DFT results

| compound | space group | system | method | remark | result | experiment |
|---|---|---|---|---|---|---|
| CoAl2 | P-3m1, No. 164 | - | SevenNet-0 (machine-learned potential) | without LO-TO splitting | top zone-centre optical mode 352 cm^-1 | - |
| Sn4ZnSe5 | I4/mmm, No. 139 | - | MACE-MPA-0 (machine-learned potential) | - | cell volume per atom 27.6 A^3/atom | - |
| SnSi4Ge5 | Cm, No. 8 | - | PET-OMat-S (machine-learned potential) | - | isotropic shear modulus μ (Hill approximation) 44.46 GPa; Hill-averaged Young's modulus 108.5 GPa; Poisson's ratio (Hill) 0.220; Vickers hardness predicted by an empirical model 6.714 GPa; polycrystalline longitudinal sound velocity 5.405 km/s; aggregate shear-wave velocity VS 3.240 km/s | - |
| Ta2RuFe | P4/mmm | on the lattice of V2RuFe | RPBE | - | magnetic moment per atom 0.29 μ_B/atom | - |
| CaCu5-type LaCu5 | - | - | AM05 | - | cell volume per atom 15.2 A^3/atom | - |
| IrNi2Au | Pmmm | - | PW91 | - | average DOS within approximately ±0.2 eV of the Fermi level 1.478 states/eV per atom; Fermi velocity averaged over the Fermi surface 2.053 10⁵ m/s; spin polarisation of the electronic states near the Fermi level -1.02 %; largest on-site spin moment 0.302 Bohr magnetons | - |
| CsCrP2Se7 | C2, No. 5 | at 1.5 GPa | PET-OMat-S (machine-learned potential) | - | cell volume per atom 28.3 A^3/atom | - |
| CdZn3S4 | P3m1, No. 156 | (10-10) in-plane biaxial strain of +0.75% | GGA-PBE | - | elastic strain energy 0.862 meV/atom; avg. in-plane stress (+ = tension) 0.849 GPa | - |
| Si2GeSn | Pmm2 | +3% biaxial strain in the (001) plane, other dimensions held | PET-MAD-S 1.6 (machine-learned potential) | - | elastic strain energy 19.67 meV/atom; avg. in-plane stress (+ = tension) 4.086 GPa | - |
| MgZnO2 | R-3m, No. 166 | - | HSE06@PBE | - | theoretical bandgap 4.17 eV | MgZnO2 (alloy, P63mc): band gap 4.5 eV (film) |
| ZnSe | Fm-3m, No. 225 | - | RPBE | - | average DOS within approximately ±0.2 eV of the Fermi level 0.190 states/eV per atom; Fermi velocity averaged over the Fermi surface 4.348 10⁵ m/s | - |
| MgZn4S3Se2 | R3m, No. 160 | - | vdW-DF-cx | - | ΔEf -0.87 eV per atom | - |
| TaCr5N6 | P-6m2, No. 187 | at 3 GPa | GGA-PBE | - | average DOS within approximately ±0.4 eV of the Fermi level 0.668 states/eV per atom | - |
| LiIrAl2 | Fm-3m, No. 225 | fixed LiIrGa2 cell | PET-OMat-S (machine-learned potential) | - | bulk modulus B 119 GPa | - |
| Mg4SnSiO8 | F-43m | +1.5% biaxial strain in the (001) plane | r2SCAN meta-GGA | - | me* 0.35 m_0 | - |
| In2GaAs3 | I-4m2 | on the lattice of In2GaSb3 | GGA-PBEsol | without LO-TO splitting | top zone-centre optical mode 187 cm^-1 | - |